Simulation summary

Q: What does DFT-r2SCAN give for YPd4In6 [P-6m2] (no spin)?
A: The volume per atom is 20.5 Å³/atom.

Q: What does r²SCAN+U give for YTi7Si8O28 [P1, No. 1]?
A: The volume per atom is 11.2 Å³/atom.

Q: What does DFT-r2SCAN give for Mg3Ir4Sn [Im-3m, No. 229]?
A: The volume per atom is 15.2 Å³/atom.

Task: estimate the DFT-r2SCAN result for Y20Si11Bi [Amm2, No. 38].
Answer: volume per atom 25.1 Å³/atom

Q: What does HSE06+D3 give for CsPrCdTe3 [Cmcm, No. 63]?
A: The volume per atom is 36.5 Å³/atom.
Experimentally, it has a volume of 38.59 Å³/atom (293 K, diffraction).

Task: estimate the r²SCAN+U result for Sr7Cu8SnO16 [Cm, No. 8].
Answer: volume per atom 13.2 Å³/atom

Task: estimate the DFT-r2SCAN result for Ni15ZnGe4 [P4/mmm, No. 123].
Answer: volume per atom 11.0 Å³/atom

Q: What does DFT-r2SCAN give for PbSO3 [Pnma, No. 62]?
A: The volume per atom is 14.8 Å³/atom.
In the lab, PbSO3 (P21/m) shows a volume of 14.77 Å³/atom (diffraction).

Task: estimate the DFT-r2SCAN result for Y3SbO7 [Cmcm, No. 63].
Answer: volume per atom 13.2 Å³/atom

Task: estimate the DFT-r2SCAN result for V5S4 [I4/m, No. 87].
Answer: volume per atom 14.8 Å³/atom
Experiment gives it a volume of 14.47 Å³/atom (diffraction).

Q: What does DFT-HSE06 give for Ba4In6O13 [Iba2]?
A: The volume per atom is 15.7 Å³/atom.
As measured, it has a volume of 15.51 Å³/atom (diffraction).

Task: estimate the DFT-r2SCAN result for Ce5Zr3O16 [C222].
Answer: volume per atom 12.8 Å³/atom

Task: estimate the DFT-r2SCAN result for PbSc16Ge15O56 [R-3m].
Answer: volume per atom 10.2 Å³/atom

Q: What does r²SCAN+U give for RbFeMo2O8 [P-3m1]?
A: The volume per atom is 17.6 Å³/atom.

Q: What does DFT-PBEsol give for LaNi2Si2 [I4/mmm, No. 139]?
A: The volume per atom is 15.9 Å³/atom.

Q: What does HSE06+D3 give for Ho2O2Te [I4/mmm, No. 139]?
A: The volume per atom is 17.9 Å³/atom.

Task: estimate the r²SCAN+D4 result for As2O3 [P21].
Answer: volume per atom 16.1 Å³/atom
In experiments on As2O3 (P21/c), the volume is 15.30 Å³/atom (diffraction).

Q: What does DFT-r2SCAN give for DyFe2SiC [Cmcm, No. 63]?
A: The volume per atom is 13.5 Å³/atom.

Task: estimate the r²SCAN+rVV10 result for CdI2-type ZrSe2.
Answer: volume per atom 25.6 Å³/atom

Task: estimate the r²SCAN+rVV10 result for MgZn3Ga2 [Immm, No. 71].
Answer: volume per atom 16.6 Å³/atom

Q: What does r²SCAN+rVV10 give for Cd4BeTe5 [I-4m2, No. 119]?
A: The volume per atom is 32.0 Å³/atom.

Task: estimate the r²SCAN+rVV10 result for Cs3PdBr5 [P4/mbm, No. 127].
Answer: volume per atom 38.5 Å³/atom

Task: estimate the DFT-r2SCAN result for Ba2AcPt [P4/nmm].
Answer: volume per atom 48.3 Å³/atom

Task: estimate the DFT-r2SCAN result for SnNb2O6 [Pnma].
Answer: volume per atom 13.6 Å³/atom
In the lab, SnNb2O6 (C2/c) shows a volume of 12.87 Å³/atom (diffraction).